r2SCAN+rVV10 predicts that AgSn2Se3 (space group Immm, no. 71) has a mean atomic volume of 24.0 Å3/atom.
DFT-r2SCAN predicts that the (011) Hf3Ni4Ge4 surface (space group Immm, no. 71) (no spin) has a γ_surf of 1.93 J/m2.
r2SCAN+rVV10 gives Pb3CoSn12Te16 (space group R3m) a total magnetic moment per atom of 0.00 μ_B/atom.
DFT-r2SCAN gives CuAlTeS (space group Cc, no. 9) (remark: no self-trapped carrier was found) a self-trapping energy of the hole polaron of 0.00 eV.
DFT-r2SCAN gives the (010) thortveitite-type zinc pyrovanadate surface a γ_surf of 0.66 J/m2.
DFT-r2SCAN gives FeSi4P4 (space group P1, no. 1) a G-modulus of 100 GPa and a tensile modulus of 235 GPa.
r2SCAN+U+rVV10 predicts that AgVI3 (space group R-3, no. 148) has a mean atomic volume of 32.0 Å3/atom.
RPBE predicts that the (001) surface of Li3Ag2 (space group P4/mmm) (remark: on the first side of (001), C next to Ag and Li, O to Li) has a RPBE dissociative adsorption energy of CO (adjacent fragments) of -1.51 eV.
DFT-r2SCAN gives the (111) zirconium titanate surface (space group P21212, no. 18) (on: cation) an E_ads(NH3) on a metal or metalloid ion of -1.48 eV.
DFT-r2SCAN predicts that Sc5Te4 (space group I4/m, no. 87) (no spin) has a density of 4.96 g/cm^3, an E_coh per atom of 4.39 eV/atom and an electronic DOS g(EF) of 1.157 per eV per atom.
r2SCAN, averaged at 300 K, over all directions gives Ra2Y2O5 (space group Pbam) a ⟨mh*⟩ of 4.53 m_e.
DFT-r2SCAN predicts that the (10-14) Sc8Ti9InB36 surface (space group R-3m, no. 166) has a γ_surf of 2.91 J/m2.
DFT-r2SCAN gives the (11-20) sodium cyanate surface (space group R3m, no. 160) a γ_surf of 0.26 J/m2.
r2SCANh predicts that Ca7CdTi8Te8O48 (space group P312, no. 149) has a density of 4.67 g/cm^3 and a ΔE vs. competing phases of 1 meV atom⁻¹.
DFT-r2SCAN predicts that a neutral vacant Sn site in ilmenite-type calcium tin oxide has a change in total supercell magnetisation on introducing a vacancy of 0.00 μ_B.
r2SCAN+U gives Ca2MnF6 (space group P-3m1, no. 164) a ΔHf of -3.81 eV/atom.
DFT-r2SCAN predicts that the (116) surface of Mn5Ga2Si (space group I4/mmm) has an electron work function of 4.43 eV.
DFT-r2SCAN predicts that Cu8Sn3WSe4S8 (space group Cm, no. 8) has a mean atomic volume of 20.7 Å3/atom.
DFT-r2SCAN gives ThCr2Si2-type SmCo2Si2 a G-modulus of 104 GPa and a tensile modulus of 253 GPa.
the study of adsorption in HSE06 (starting from r2SCAN+rVV10's structures) predicts that the (110) ZnMo2Re2S8 surface (space group Imm2, no. 44) has an E_ads(H) from HSE06 of 0.17 eV.
fully quasi-harmonic phonons in HSE06 (with r2SCAN's k-mesh correction) gives magnesium zirconate (space group R3c, no. 161) a directionally averaged coefficient of linear thermal expansion at 300 K from HSE06 within the full quasiharmonic approximation of 8.2 ppm/°C.
DFT-r2SCAN predicts that MgPd14Pt (space group P4/mmm, no. 123) has a ΔHf of -0.14 eV/atom.
DFT-HSE06 gives MgGa2GeN4 (space group Pmn21) a mean atomic volume of 11.5 Å3/atom.
r2SCAN+rVV10 gives NaSnP (space group P63mc, no. 186) a G-modulus of 23 GPa and a tensile modulus of 57 GPa.
DFT-HSE06 gives CuFeO3 (space group R-3, no. 148) a ΔHf of -1.01 eV/atom.
r2SCAN+rVV10 gives A15 Ti3Ir (space group Pm-3n, no. 223) a total magnetic moment per atom of 0.09 μ_B/atom.
DFT-r2SCAN gives Y8GaAl7O24 (space group P-1, no. 2) a mean atomic volume of 10.3 Å3/atom.
DFT-r2SCAN gives DyCuPb (space group P63mc, no. 186) a ΔHf of -0.51 eV/atom.
vdW-DF3-opt2 gives Sr2Sb (space group R-3m, no. 166) a mean atomic volume of 47.3 Å3/atom. Experiment gives Sr2Sb (I4/mmm) a volume of 36.29 Å³/atom (diffraction).
DFT-r2SCAN gives the (10-2) Ba24Sr11CrO36 surface (space group Pm, no. 6) (remark: may be polar) a γ_surf of 0.60 J/m2.
r2SCAN+rVV10 gives MnRhBi2Sb (space group Cmmm, no. 65) (remark: with spin-orbit coupling) a ΔE vs. competing phases of 125 meV atom⁻¹.
the study of a defect (r2SCAN, against HSE06's band edges) gives interstitial Fe in InAl2P3 (space group Cc, no. 9) a ΔHf of the defect at EF = E_VBM + Eg/2 in its most favorable growth limit of 2.11 eV and a midgap interstitial formation energy E_form relative to the elemental phase of 1.96 eV.